First-principles data

r²SCAN+U+V (U and V by linear response) gives sulvanite Cu3VS4 [P-43m] (element: V) a band gap by r2SCAN+U+V of 1.40 eV. As measured, it has a band gap of 1.3 eV (infrared absorption edge).
r²SCAN+rVV10 predicts that the (025) surface of Pb3Bi2Te6 [Cmcm] (remark: may be polar) has a surface energy of 0.38 J/m2.
r²SCAN predicts that WB4 [P63/mmc] has a bulk modulus of 305 GPa. As measured, WB4 (hexagonal hP10, P63/mmc) has a bulk modulus of 262.5 GPa (single crystal, 295 K, single-crystal X-ray diffraction under pressure to 54 GPa).
HSE gives InCrO3 [R-3] a theoretical band gap of 3.76 eV.